Simulation summary

Ba8Fe8O21 (P1) by r²SCAN+U → ρ 5.87 g cm⁻³, energy above the convex hull of competing phases 22 meV/atom
InMoO$_{3}$ (P$\bar{1}$, #2) by r²SCAN+U → volume 13 Å^3/atom
PrMo$_{2}$Si$_{2}$C (P4/mmm, #123) by r²SCAN → relative width of the superconducting gap distribution on the Fermi surface in r2SCAN, with any spin-orbit coupling correction 83 %, clean-limit London penetration depth (r2SCAN, with any spin-orbit correction) 67 nm, ξ$_{clean}$ (r²SCAN, incl. spin-orbit coupling correction, if any) 45 nm, λ × mean-squared phonon energy from r2SCAN (SOC correction included, if any) 789 meV², electron-phonon-coupling-weighted log-average phonon energy 22.2 meV
jeppeite (K2Ti6O13) (C2/m) by HSE → phonon thermal conductivity in the direction of highest conductivity at 300 K from HSE06 Boltzmann transport calculations 5.36 W/m-K
Nb2Te4O13 (P-1) by r²SCAN → E$_{form}$ -1.7 eV per atom
Zr$_{3}$Zn$_{3}$N (Fd$\bar{3}$m, #227) by r²SCAN → root mean square Fermi velocity 2.10 10⁵ m/s, ω$_{p}$ (E ∥ a) 1.92 eV, intraband plasma frequency for b-axis polarisation 1.92 eV, plasma frequency for light polarized along c 1.92 eV
BaPd$_{3}$Sn (Imma, #74) by r²SCAN → shear modulus G 27 GPa, E-modulus 72 GPa
MgHg4Te5 (I-4), carriers: holes, per-atom: 0.05 by r²SCAN → superconducting T$_{c}$ at 0.05 holes/atom (r2SCAN) 0.0 K, r2SCAN-based critical temperature for superconductivity in anisotropic theory under p-type doping of 0.05 holes per atom 0.0 K, e-ph coupling parameter for 0.05 doped holes per atom using the r²SCAN functional 0.182, ω$_{log}$ (r2SCAN, 0.05 holes/atom) 5.2 meV
Y$_{5}$Ge$_{3}$ (P6$_{3}$/mcm, #193) by r²SCAN, for the best-conducting or the mean polarisation (remark: above a zero of ε1 at 0.47 eV that is too damped to count) → lowest plasmon energy for the most conductive or the average polarisation 14.53 eV
Aurivillius-phase barium bismuth niobate by G0W0 from r²SCAN (with r²SCAN's spin-orbit coupling added) → computed min. direct gap (G0W0, incl. SOC) 3.27 eV, computed offset of the smallest direct gap above the band gap in G0W0 with SOC 0.34 eV
Fe2P-type Pd$_{2}$Ge by r²SCAN → current spin polarization P (majority minus minority) 0.00 %, minimum plasma energy ħω_p over all directions 4.53 eV, intraband plasma frequency maximised over crystal directions 5.25 eV, ρλ product 17.5 10⁻¹⁶ Ω m², ρλ figure of merit along the optimum axis 14.4 10⁻¹⁶ Ω m², (ρλ)_max (worst axis) 19.7 10⁻¹⁶ Ω m²
Bi$_{3}$AsTe$_{6}$ (R3m, #160) by r²SCAN+rVV10 → shear modulus G 19 GPa, E-modulus 48 GPa
T2-MgAl$_{2}$C$_{2}$ by MPB, on r²SCAN with the gap of HSE06 → smallest centre-to-centre separation of a waveguide pair at λ = 1310 nm 1231 nm
calcite-type aluminum orthoborate (R$\bar{3}$c, #167) by HSE06, without spin-orbit coupling → computed bandgap of the photodiode absorber 7.94 eV
CuHg$_{2}$AlS$_{4}$ (I$\bar{4}$, #82) by an optimally tuned hybrid (PBE-based) → tuned percentage of short-range HF exchange 26.4 %, Wannier function spread (tuning orbital) 2.37 Å²
NdRhCu (Pnma, #62), spin-orbit: if heavy by linear response in r²SCAN → λ$_{ep}$ 0.28
Bi4O7 (P-1), temperature: 300, grain: 20 by Boltzmann equation in PET-MAD, on a structure that the potential relaxed and DFT didn't → proportion of lattice thermal conductivity due to interband phonon tunnelling at 300 K (Boltzmann transport, machine-learned interatomic potential) 45.89 %, proportion of heat-carrying phonon scattering due to 4-phonon interactions at 300 K (Peierls-Boltzmann equation, machine-learning force field) 19.0 %, MLIP-BTE mean free path Λ$_{50}$ at 50% thermal conductivity accumulation at 300 K 4.0 nm, MLIP lattice thermal conductivity in the a direction at 300 K from the phonon BTE 0.92 W/m-K, κ$_{ph}$,b (300 K, MLIP + BTE) 0.86 W/m-K, c-axis lattice thermal conductivity at 300 K from the Boltzmann transport equation with a machine-learned potential 1.33 W/m-K
Ba4SbAsO (I4mm) by HSE → computed electronic band gap 1.2 eV
SrIn$_{2}$P$_{2}$ (P6$_{3}$/mmc, #194) by phonons at Γ and the response to a field (r²SCAN) → relative permittivity ε$_{r}$ (static, AMSET input) 16.1, effective phonon energy for polar optical scattering 36 meV
Ta$_{2}$SbS$_{10}$ (P2$_{1}$2$_{1}$2, #18) by DD-r²SCANH with spin-orbit coupling → computed electronic band gap 1.9 eV
manganese aluminate spinel (Fd$\bar{3}$m, #227) by r²SCAN+rVV10 → shear modulus G 82 GPa, E-modulus 217 GPa [measured: shear modulus = 88.7 GPa (single crystal, Brillouin scattering)]
Y$_{2}$GaS (Cmcm, #63), temperature: 300 by Boltzmann equation in PBEsol (remark: without scattering by electrons; metallic, and in good metals electrons carry most of the heat; the lattice part leaves out scattering by electrons, so may be too high) → isotropic average of κ$_{ph}$ at T = 300 K from the Peierls-Boltzmann equation at the PBEsol level 11.04 W/m-K, lattice thermal conductivity along the least conductive direction at 300 K (BTE, PBEsol) 5.82 W/m-K, ratio of κ$_{ph}$ in the most conductive direction to that in the least conductive (300 K, Boltzmann equation, PBEsol) 2.59
BeSiAsP (I2$_{1}$2$_{1}$2$_{1}$, #24), wavelength: 940, thickness: 600, diameter: 5, bias: 1.2, gap: HSE06, bands: hse06 by HSE06, with r²SCAN's spin-orbit correction → computed bandgap of the photodiode absorber 1.46 eV
Ba$_{3}$Bi$_{2}$O$_{6}$ (I4/mmm, #139) by r²SCAN+rVV10 → shear modulus G 33 GPa, E-modulus 88 GPa
MgHg$_{2}$Te$_{3}$ (Imm2, #44) by r²SCAN+rVV10 → volume 34 Å^3/atom
Ba6NpO8 (Fm-3m) by r²SCAN → volume 22 Å^3/atom
K$_{2}$Zn$_{6}$O$_{7}$ (P4$_{2}$/mnm, #136) by r²SCANh → optical permittivity ε$_{opt}$ 3.61, minimum optical phonon frequency at q = 0 -47 cm⁻¹, highest Γ-point phonon frequency including LO–TO splitting 769 cm⁻¹
SrCuScTe$_{3}$ (Cmcm, #63) by derived from AMSET without the carriers' screening of phonons (r²SCAN's bands fitted to HSE06's, with spin-orbit coupling), and from the phonons' Boltzmann equation (r²SCAN+rVV10) → dimensionless figure of merit at 600 K, optimized over hole concentration, with the phonon thermal conductivity scaled from 300 K 0.283
Cu$_{3}$RuO$_{6}$ (R$\bar{3}$, #148), (21$\bar{3}$1) slab by r²SCAN → specific surface energy 0.9 J/m²
Zr6Tc5Au (P-3m1) by r²SCAN → shear modulus G 71 GPa, E-modulus 188 GPa
orthorhombic LaScO3 (Pnma) by PBEsol, with the gap widened to HSE06's → high-frequency dielectric constant with the band gap corrected to the HSE06 value 4.3, static dielectric constant ε$_{0}$ with a scissor correction to the HSE06 gap 33.8
LiLaTe$_{2}$ (R$\bar{3}$m, #166), (0001) slab by r²SCAN (remark: may be polar) → specific surface energy 0.6 J/m²